Calculated properties

Formula & Space group & Case & experimental value & Functional & Remark & Calculated bandgap energy [eV] \\
\hline
InS & P63/mmc & on the lattice of InSe & unstrained InS (Pnnm): band gap = 1.9 eV (single crystal, 300 K, optical measurements) & HSE06@PBE & - & 1.1 \\
InSbSTe$_2$ & - & 2D sheet & - & revTPSS & - & 0.6 \\
monoclinic Ga$_2$O$_3$ & - & +1.2% (001) biaxial strain & unstrained Ga2O3 (C2/m): band gap = 4.9 eV (bulk) & HSE06@PBE & - & 3.8 \\
trigonal VGe$_2$Sb & P3m1, No. 156 & under 4 GPa pressure & - & rev-vdW-DF2 & - & 0.0 \\
trigonal MnHgS$_2$ & P3m1, No. 156 & - & - & PBE & not the ground state & 0.0 \\
zinc-blende AlAs & F$\bar{4}$3m, No. 216 & - & band gap = 2.16 eV (approximate) & PBE+D3(BJ) & - & 1.4 \\
rhombohedral KLiNb$_2$O$_6$ & R32, No. 155 & under 3 GPa pressure & - & HSE06@PBE & - & 3.9 \\
orthorhombic AgHgS & Cmcm, No. 63 & - & - & AM05 & - & 0.0 \\
monoclinic SnGeO$_2$ & P2$_1$/m, No. 11 & - & - & HSE06@PBE & - & 1.9 \\
4H-SiC & P6$_3$mc, No. 186 & +0.75% (0001) biaxial strain & unstrained SiC (4H, P63mc): band gap = 3.28 eV (300 K) & HSE06@PBE & - & 3.2 \\
tetragonal EuNi$_2$Ge$_2$ & I4/mmm, No. 139 & - & - & PBE & - & 0.0 \\
HgZn2Sn3P6 & P-4m2 & - & - & HSE06 & - & 0.8 \\
trigonal ZrWMo$_4$N$_6$ & P3m1, No. 156 & uniaxial strain ε = +1.2% along [1$\bar{1}$00] & - & PBEsol & - & 0.0 \\
tetragonal ReTcO$_6$ & P4/mmm, No. 123 & - & - & LAK & - & 0.0 \\
BaMnAsCl & Cm & +3.6% biaxial strain in the (001) plane & - & HSE06 & - & 2.0 \\
trigonal RbAu$_3$Se$_2$ & P$\bar{3}$m1, No. 164 & uniaxial strain ε = -0.75% along [0001] & - & HSE06@PBE & - & 2.3 \\